BiGa2Ir4Nb4Sb (I-4) / TASK / calculated smallest direct gap 0.818 eV
B-tantala, -2% biaxial strain parallel to (100) / evGW@r²SCAN / calculated smallest direct gap 5.418 eV; vs experimental value: unstrained Ta2O5 (Amm2): band gap 4.0 eV (powder, diffuse reflectance)
CdPb4S4Te (I4/m), under uniaxial strain of +1% in the [100] direction, other dimensions fixed / PBEsol / calculated smallest direct gap 0.778 eV
tetragonal LiO2Y / HSE06 / calculated smallest direct gap 6.011 eV
zinc orthovanadate (R-3m), (0001)-plane biaxial strain: +2%, cell clamped out of plane / HSE06 / calculated smallest direct gap 4.704 eV / energy relative to the unstrained cell 7.412 meV/atom / mean in-plane stress, positive in tension 5.085 GPa; vs experimental value: unstrained Zn3V2O8 (Cmce): band gap 2.96 eV (powder, UV-vis absorption edge with integrating sphere)
TeAsBr (C2/m) / MGGAC / calculated smallest direct gap 1.506 eV
F6InSb (C2/m), under uniaxial strain of +3% in the [100] direction, other dimensions fixed / B3LYP / calculated smallest direct gap 5.240 eV
Br2H2Si (C2/c), at 2 gigapascals / HSE06+D3 / calculated smallest direct gap 6.028 eV
cubic perovskite cesium lead trichloride, (001)-plane biaxial strain: +1%, cell clamped out of plane / vdW-DF-C09 / calculated smallest direct gap 1.953 eV
NbCoSi (R-3m) / r2SCAN / calculated smallest direct gap 0.180 eV
Cu4La4O4SSe3 (P4mm) / evGW0@PBEsol / calculated smallest direct gap 2.712 eV
AgC2N3 (Cmcm), +2% uniaxial strain along [001] / LAK / calculated smallest direct gap 3.682 eV